At the DFT (PBEsol) level, rhombohedral indium oxide (+2% biaxial (0001) strain at constant perpendicular cell length) shows a computed energy band gap of 0.85 eV. Experimentally, unstrained In2O3 (corundum type, R-3c) has a band gap of 3.0 eV (approximate).

At the DFT (PBE) level, Hf3Zr3Al6C10 [#156] (+3% isotropic strain within the (11-20) plane) shows an electronic density of states near the Fermi level (within about 0.4 eV) of 0.096 states/eV per atom, a strain energy per atom of 27.59 meV atom⁻¹ and a mean biaxial stress (tension positive) of 11.63 GPa.

At the HSE06@PBE level, a sheet of PbO (-3% uniaxial strain in its plane, at right angles to a shortest lattice vector) shows a computed direct band gap of 3.563 eV.

According to DFT (PBEsol), Cd2TeSe [#115] (-3.6% isotropic strain within the (110) plane) has an average electron effective mass of 0.04 m₀.

At the PET-OMat-S (machine-learned potential) level, TaNb6N7 [#148] shows a frequency of the lowest Γ-point optical mode (negative values denote imaginary frequencies) of -66.90 1/cm.

According to DFT (PBEsol), hafnium oxide (HfO2) [#29] (+2.4% biaxial (010) strain at constant perpendicular cell length) has a reciprocal of the direction-averaged inverse hole effective mass of 2.092 m₀, a strain energy per atom of 18.10 meV atom⁻¹ and a mean biaxial stress (tension positive) of 10.50 GPa.

According to DFT (r2SCAN), calcium selenide (CaSe) [#225] (same cell size and shape as PbSe) (remark: without LO-TO splitting) has a highest Γ-point phonon frequency of 136 1/cm. As measured, unstrained CaSe (Fm-3m) has a highest zone-centre phonon of 168 cm⁻¹ (single crystal, infrared reflection).

According to DFT (PBEsol), Sr2ZrRuO6 [#87] has an electronic density of states near the Fermi level (within about 0.2 eV) of 0.268 states/eV per atom, a DOS spin polarization near EF of -96.19 % and a maximum atom-resolved spin moment of 1.062 μ_B.

According to SevenNet-l3i5 (machine-learned potential), Ba3Hf3Al2As2 [P-4m2] has a frequency of the lowest Γ-point optical mode (negative values denote imaginary frequencies) of -61.85 1/cm.

At the DFT (PBEsol) level, a 2D sheet of molybdenum trisulfide (MoS3) (remark: doubtful) shows a conduction band minimum below the vacuum level of 5.60 eV.

According to DFT (r2SCAN), GeSnN2 [#166] (at a pressure of 7.5 GPa) has a ΔV/V0 of -4.265 %.

At the r²SCAN+rVV10 level, 3R-molybdenum disulfide [#160] (ε = +2.4% along [11-20], all other strain components zero) shows a computed energy band gap of 0.80 eV.

At the PBE+D3 level, rock salt lithium chloride [#225] shows a compression modulus of 34 GPa. Measurements on it find a bulk modulus of 31.5 GPa (single crystal, 298 K, single-crystal elastic constants).

According to MACE-MPA-0 (machine-learned potential), ZrNb5CN5 [#99] (under uniaxial strain of -1.6% in the [001] direction) has a strain energy per atom of 3.247 meV atom⁻¹ and an applied uniaxial stress (σ > 0 for tension) of -5.978 GPa.

According to hybrid DFT (HSE06), a 2D sheet of vanadium diselenide (VSe2) (remark: doubtful) has a maximum atom-resolved spin moment of 1.385 μ_B.

At the DFT (PBE) level, Cu2AuAl [#225] shows an electronic density of states near the Fermi level (within about 0.2 eV) of 0.267 states/eV per atom and a mean carrier speed at the Fermi energy of 12.29 10⁵ m/s.

According to rev-vdW-DF2, 1T-platinum disulfide (-2.4% isotropic strain within the (0001) plane) has a cell volume per atom of 18.3 Å^3/atom. Experimentally, unstrained PtS2 (P-3m1) has a volume of 18.26 Å³/atom (diffraction).

At the rev-vdW-DF2 level, WMo2ReS8 [#25] shows a cell volume per atom of 17.8 Å^3/atom.

At the MS2 level, Ta [Im-3m] (+2.4% uniaxial strain along [110]) shows an electronic density of states near the Fermi level (within about 0.2 eV) of 1.359 states/eV per atom and a mean carrier speed at the Fermi energy of 5.822 10⁵ m/s.

At the DFT (PBE) level, PtNi3Ge2Si2 [#6] (under uniaxial strain of -1.5% in the [001] direction) shows a cell volume per atom of 13.7 Å^3/atom.

At the DFT (PBEsol) level, cubic titanium dioxide [#225] shows a formation enthalpy of -2.90 eV per atom. In experiments on TiO2 (phase not stated), the formation enthalpy is -944.7 kJ/mol, or -3.264 eV/atom (298 K).

According to DFT (PBE), HfZrNb2O8 [#25] has a unit-cell parameter a of 3.577 Å, a lattice parameter b of 3.588 Å, a lattice parameter c of 10.36 Å, a theoretical density of 7.285 g cm⁻³, a nearest-neighbor distance averaged over all atoms of 2.051 Å and a min. Nb–1NN distance of 2.037 Å.

According to DFT (PBEsol), KAg2PS4 [I-42m] has a reciprocal of the direction-averaged inverse hole effective mass of 0.558 m₀.

At the DFT (PBEsol) level, antiperovskite Ti3AlN shows a formation enthalpy of -1.03 eV per atom.

At the DFT (r2SCAN) level, MgGeO2 [#129] shows a reciprocal of the direction-averaged inverse hole effective mass of 1.097 m₀.

According to DFT-LDA, MgZnO2 [#8] (Cm ordering, 56% unlike pairs) (remark: doubtful: it includes the strain energy of another functional's geometry) has a formation enthalpy of -2.29 eV per atom.

According to DFT (PBEsol), LaLuAl2O6 [#121] (under uniaxial strain of +1.2% in the [001] direction) has a reciprocal of the direction-averaged inverse hole effective mass of 0.992 m₀.

At the DFT (PBEsol) level, CoAg3Cu2Sn6 [P-3m1] (+3% uniaxial strain along [11-20]) shows an electronic density of states near the Fermi level (within about 0.4 eV) of 0.465 states/eV per atom, a strain energy per atom of 2.847 meV atom⁻¹ and an applied uniaxial stress (σ > 0 for tension) of 1.689 GPa.

According to DFT (r2SCAN), Al2AsSb [#156] (remark: without LO-TO splitting) has a highest Γ-point phonon frequency of 360 1/cm.

According to DFT (PBEsol), InGaN2 [#156] has a cell volume per atom of 13.4 Å^3/atom.

At the DFT (r2SCAN) level, TiGe [#194] shows a cell volume per atom of 21.4 Å^3/atom.

At the DFT (PBEsol) level, Sc3AlN4 [#44] shows a theoretical density of 3.663 g cm⁻³, a nearest-neighbor distance averaged over all atoms of 2.043 Å, a unit-cell parameter a of 3.566 Å, a lattice parameter b of 8.801 Å, a lattice parameter c of 6.294 Å and a mean Sc-site bond distance (CN = 4) of 2.120 Å.